Calculated properties

| Crystal | Space group | Case | Method | Remark | Result | experimental value |
|---|---|---|---|---|---|---|
| TaV3O8 | Amm2 | -1% uniaxial strain along [010] | GGA-PBEsol | - | net magnetic moment μ 0.33 μB per atom | - |
| Co6MgP4 | P-6m2 | - | r²SCAN | - | a-axis lattice constant 6.500 Å; unit cell dimension c 3.336 Å; density 6.827 g/cm³; average nearest-neighbor distance ⟨dNN⟩ 2.252 Å; distance from magnesium to the closest atom in its first coordination shell 2.678 Å; distance from magnesium to the furthest atom in its first coordination sphere 2.796 Å | a = 6.609, c = 3.38 Å (X-ray diffraction) |
| Ta2O5 | I4/mmm | - | GGA-PBE | - | volume per atom 19.3 Å³/atom | Ta2O5 (Pmmm): volume = 12.73 Å³/atom (diffraction) |
| In2GaP3 | P3m1 | - | GFN1-xTB (tight binding) | - | volume per atom 24.9 Å³/atom | - |
| TaAgO3 | Cmcm | - | GGA-PBE | - | density 6.287 g/cm³; average nearest-neighbor distance ⟨dNN⟩ 1.970 Å; a-axis lattice constant 7.538 Å; lattice constant b 8.352 Å; unit cell dimension c 5.652 Å; avg. NN distance at the Ag site (4 neighbors) 2.382 Å | TaAgO3 (perovskite type): density = 9.244 g/cm³ (X-ray cell volume) |
| TaTiO4 | Cmmm | pressurized to 7.5 GPa | GGA-PBEsol | - | a-axis lattice constant 6.562 Å; lattice constant b 6.682 Å; unit cell dimension c 2.952 Å; density 7.514 g/cm³; average nearest-neighbor distance ⟨dNN⟩ 1.972 Å; distance from oxygen to the closest atom in its first coordination shell 1.968 Å | - |
| MnSb | P63/mmc | - | GGA-PBEsol | - | net magnetic moment μ 1.42 μB per atom | saturation moment per atom = 1.76 μB (0 K) |
| B20 CrSi | - | (001)-plane biaxial strain: +3% | GGA-PBEsol | - | density 5.403 g/cm³; average nearest-neighbor distance ⟨dNN⟩ 2.319 Å; distance from chromium to the closest atom in its first coordination shell 2.319 Å; distance from chromium to the furthest atom in its first coordination sphere 2.880 Å; strain perpendicular to the (001) plane -1.837 % | unstrained CrSi (B20, P213): density = 5.38 g/cm³ |
| Sn2GaY2As | Amm2 | - | GGA-PBE | - | heat of formation -0.62 eV atom⁻¹ | - |
| ordered Si0.5Ge0.5 | Cm | - | HSE06@PBE | - | calculated Eg^dir 1.365 eV | - |
| Zr3GeO8 | P-43m | - | revPBE | doubtful | harmonic mean of the directional hole effective masses 2.819 m₀ | - |
| HfSeTe | - | nanosheet, +4.8% in-plane biaxial strain | RPBE | - | E_strained − E_unstrained 43.23 meV atom⁻¹; mean normal membrane stress (tension positive) 2.910 N/m | - |